{"compound": "Zr2HfS6", "space_group": "R-3", "system": "substitutional tin on the hafnium site (Sn_Hf), site fraction 1/4", "method": "LDA", "remark": "doubtful: it includes the strain energy of another functional's geometry", "substitution energy [eV]": 4.16}
{"compound": "RhLaGe(110)", "space_group": "I4_1md", "system": "4.6 Å thick film", "method": "BEEF-vdW", "E_vac − EF [eV]": 3.29}
{"compound": "Al3Ir2Mn(101)", "space_group": "P4/mmm", "system": "11.2 Å thick film", "method": "r²SCAN", "density of states within about 0.2 eV of the Fermi energy [states/eV per atom]": 0.349, "spin polarisation in the vicinity of the Fermi level [%]": -24.54, "highest spin moment of any atom [μ_B]": 3.850}
{"compound": "zero-dimensional perovskite tetracesium lead hexabromide", "system": "substitutional bismuth on the lead site (Bi_Pb), site fraction 1/4", "method": "PBEsol+D3", "net spin magnetic moment per cell [μ_B]": 1, "highest spin moment of any atom [μ_B]": 0.585}
{"compound": "InGaAl5P7", "space_group": "R3m", "system": "neutral P vacancy (site 4 of 7), 42-atom cell, from the pure elements", "method": "HSE06", "remark": "doubtful: it includes the strain energy of another functional's geometry", "defect formation energy [eV]": 4.79}
{"compound": "Hf3RhS6", "space_group": "R-3", "system": "(11-20) surface, 12.1 Å film", "method": "MACE-MPA-0 (machine-learned potential)", "surface energy σ [J/m^2]": 0.59}
{"compound": "Fe4YAs2(100)", "space_group": "P4_2/mnm", "system": "3.6 Å thick film", "method": "PBEsol", "surface energy σ [J/m^2]": 1.90}
{"compound": "kyanite (Al2SiO5)", "space_group": "P-1", "system": "Ru substituting for Si (site 1 of 2), 1 in 4", "method": "PBEsol", "remark": "doubtful", "calculated largest energy gap near the Fermi level [eV]": 1.972, "observed": "undoped Al2SiO5 (kyanite, P-1): band gap 9.4 eV (300 K, normal-incidence specular reflectance)"}
{"compound": "Pt2Pd2CoFe5", "space_group": "Pmm2", "method": "r2SCAN+rVV10", "net spin moment [Bohr magnetons per atom]": 1.90}
{"compound": "TaNbWMo", "system": "(110) film, about 9 Å thick, with Ru for the outermost Mo", "method": "r²SCAN", "density of states within about 0.2 eV of the Fermi energy [states/eV per atom]": 0.769}
{"compound": "In4Ag2Au3(11-20)", "space_group": "P3m1", "system": "6.7 Å thick film", "method": "PET-OMAD-S (machine-learned potential)", "surface energy σ [J/m^2]": 0.74}
{"compound": "Cd3S2Se(10-10)", "space_group": "P6_3mc", "system": "3.6 Å thick film", "method": "HLE16", "CBM depth below vacuum [eV]": 4.16}
{"compound": "WMn2Ga", "space_group": "Fm-3m", "system": "(110) surface, 8.3 Å film", "method": "r²SCAN", "remark": "doubtful", "E_vac − EF [eV]": 4.63}
{"compound": "GeSi6C6Sn", "space_group": "Cm", "system": "neutral silicon vacancy (V_Si) (site 4 of 6), 42-site supercell, all Δμ = 0 relative to the elemental phases", "method": "PBEsol", "defect formation energy [eV]": 5.87}
{"compound": "In2Y3La", "space_group": "Pmc2_1", "method": "r²SCAN", "remark": "doubtful: it includes the strain energy of another functional's geometry", "formation energy [eV per atom]": -0.49}
{"compound": "Zn2Cd3MgS6", "space_group": "Cm", "method": "PBEsol", "calculated Eg [eV]": 1.53}
{"compound": "Ga2SeTe2", "space_group": "Cc", "method": "PBEsol", "calculated Eg [eV]": 0.97, "observed": "Ga2SeTe2 (defect zincblende with ordered vacancy planes, F-43m): band gap 1.22 eV (optical transmission and reflectance)"}
{"compound": "GaHgTeI", "space_group": "P3m1", "system": "2D form, layer count 2", "method": "mBEEF", "calculated Eg [eV]": 1.13}
{"compound": "AlRu3Ta4(110)", "space_group": "P4/mmm", "system": "8.5 Å thick film", "method": "HSE06", "remark": "doubtful", "density of states within about 0.2 eV of the Fermi energy [states/eV per atom]": 0.360}
{"compound": "SnPb4STe4(010)", "space_group": "Cm", "system": "9.1 Å thick film", "method": "HSE06", "CBM depth below vacuum [eV]": 3.63}
{"compound": "WTa2Se4Te2", "space_group": "P3m1", "system": "substitutional phosphorus on the tellurium site (P_Te) (site 1 of 2), site fraction 1/8", "method": "LDA", "remark": "doubtful: it includes the strain energy of another functional's geometry", "substitution energy [eV]": 0.12}
{"compound": "Sn7Ru3", "space_group": "Im-3m", "system": "substitutional zinc on the tin site (Zn_Sn) (7-fold site), site fraction 1/28", "method": "PBEsol", "remark": "doubtful", "substitution energy [eV]": 1.15}
{"compound": "AlCuMg14", "space_group": "P-6m2", "system": "neutral aluminum self-interstitial (Al_i), 48-site supercell, all Δμ = 0 relative to the elemental phases", "method": "r²SCAN", "remark": "doubtful: a reported test of magnetic order or of stability may not show what is said of it", "defect formation energy [eV]": 0.41}
{"compound": "HfSn2F8", "system": "2D form", "method": "vdW-DF-C09", "calculated largest energy gap near the Fermi level [eV]": 4.809, "calculated energy gap between occupied and unoccupied states [eV]": 4.809}